When LiPdAl₂ in Fm3̄m, No. 225 is calculated with r2SCAN meta-GGA, the lowest optical phonon frequency at Γ (imaginary shown as negative) is 200.0 1/cm. We ran rev-vdW-DF2 on cubic titanium(II) hydride and found that its lowest optical phonon frequency at Γ (imaginary shown as negative) is 1110 1/cm. When dimagnesium silicate (Mg₂SiO₄) in P3̄m1, No. 164 (under biaxial strain of +1.5% in the (101̄0) plane) is calculated with rigid-ion Morse (force field), the lowest optical phonon frequency at Γ (imaginary shown as negative) is 101.0 1/cm. We ran DFT (PBEsol) on GaAl3N4 in Pm and found that its lowest optical phonon frequency at Γ (imaginary shown as negative) is 171.5 1/cm, its direction-averaged optical dielectric constant is 4.837 and its zero-frequency electronic refractive index (directional average) is 2.199. When VWSi2 in Pmmm is calculated with PET-MAD-S 1.6 (machine-learned potential), the lowest optical phonon frequency at Γ (imaginary shown as negative) is -125.9 1/cm. When Sr₂HfPbO₆ in Amm2, No. 38 is calculated with MACE-MPA-0 (machine-learned potential), the lowest optical phonon frequency at Γ (imaginary shown as negative) is 30.42 1/cm. We ran DFT (PBEsol) on NbNiSi in F-43m and found that its lowest optical phonon frequency at Γ (imaginary shown as negative) is 260.9 1/cm. We ran SevenNet-0+D3(BJ) (machine-learned potential) on Hg₂ZnTe₃ in C2, No. 5 (remark: doubtful: it relaxed to a cell whose proportions differ from the given one's by over 8%) and found that its lowest optical phonon frequency at Γ (imaginary shown as negative) is 12.79 1/cm. We ran SevenNet-l3i5 (machine-learned potential) on Sr2Co5Cd5 in P-6m2 and found that its lowest optical phonon frequency at Γ (imaginary shown as negative) is 35.83 1/cm. When hafnium dioxide (HfO₂) in P4₂/nmc, No. 137 (under biaxial strain of +1.6% in the (001) plane) is calculated with DFT (PBEsol) (remark: doubtful), the lowest optical phonon frequency at Γ (imaginary shown as negative) is 32.76 1/cm. We ran SevenNet-l3i5 (machine-learned potential) on Ta₅AlSiC₃ in R3m, No. 160 and found that its lowest optical phonon frequency at Γ (imaginary shown as negative) is 47.07 1/cm. We ran PBE+D3(BJ) on ordered In₀.₅Ga₀.₅Se in R3m, No. 160 and found that its lowest optical phonon frequency at Γ (imaginary shown as negative) is 45.98 1/cm. We ran DFT (PBE) on pyrite-type CdS₂ and found that its lowest optical phonon frequency at Γ (imaginary shown as negative) is 48.30 1/cm. Measurements on CaTiO3 (Pnma) find an electronic permittivity of 5.7 (single crystal, infrared reflectivity fit). Measurements on CaTiO3 (perovskite, Pnma) find a size of the birefringence of 0.017 (at 589 nm). Measurements on CaTiO3 (perovskite, orthorhombic, Pnma) find a refractive index of 2.3 (single crystal, at 589 nm, mean of the principal indices). When calcium titanium trioxide (CaTiO₃) in R3̄, No. 148 is calculated with DFT (PBEsol), the lowest optical phonon frequency at Γ (imaginary shown as negative) is 187.5 1/cm, the direction-averaged optical dielectric constant is 4.755, the zero-frequency electronic refractive index (directional average) is 2.181 and the Δn (ne − no) is -0.244. We ran DFT (PBE) on LaLuO3 in P3m1 (-1.2% biaxial strain in the (0001) plane) and found that its lowest optical phonon frequency at Γ (imaginary shown as negative) is 94.15 1/cm. Experiment gives unstrained CaSO4 (Cmcm) a refractive index of 1.57 (anhydrous). Experiment gives unstrained CaSO4 (anhydrite, Cmcm) an electronic permittivity of 2.5 (polycrystal, at optical frequencies). We ran DFT (PBEsol) on anhydrite (CaSO4) in Cmcm (-2.4% biaxial strain in the (001) plane, other dimensions held) and found that its lowest optical phonon frequency at Γ (imaginary shown as negative) is 61.60 1/cm, its direction-averaged optical dielectric constant is 2.800 and its zero-frequency electronic refractive index (directional average) is 1.673. We ran r²SCAN+rVV10 on zinc blende gallium mononitride in F4̄3m, No. 216 (+2.4% [001] uniaxial strain) and found that its lowest optical phonon frequency at Γ (imaginary shown as negative) is 538.7 1/cm. We ran optB88-vdW on NbSbF in R3m, No. 160 and found that its lowest optical phonon frequency at Γ (imaginary shown as negative) is 59.75 1/cm. We ran DFT (PBE) on Hf₂TiC₃ in P3̄m1, No. 164 and found that its lowest optical phonon frequency at Γ (imaginary shown as negative) is 120.2 1/cm. When Ta2O5 in Cmmm is calculated with r2SCAN meta-GGA, the lowest optical phonon frequency at Γ (imaginary shown as negative) is -34.35 1/cm. When a sheet of H2ZnO2 (+0.5% biaxial strain in its plane) is calculated with r2SCAN meta-GGA, the lowest optical phonon frequency at Γ (imaginary shown as negative) is 226.9 1/cm. We ran PET-OMat-S (machine-learned potential) on In₂Ga₅As₂Sb₅ in Cm, No. 8 and found that its lowest optical phonon frequency at Γ (imaginary shown as negative) is 35.60 1/cm. We ran DFT (PBEsol) on ZnInGaTe₄ in C2, No. 5 (remark: doubtful: it relaxed to a cell whose proportions differ from the given one's by over 8%) and found that its lowest optical phonon frequency at Γ (imaginary shown as negative) is 52.87 1/cm, its direction-averaged optical dielectric constant is 11.25 and its zero-frequency electronic refractive index (directional average) is 3.354. We ran PET-OMAD-S (machine-learned potential) on ordered Ge₁.₅Si₁.₅N₄ in P6̄, No. 174 (under biaxial strain of -2% in the (0001) plane) and found that its lowest optical phonon frequency at Γ (imaginary shown as negative) is 81.47 1/cm.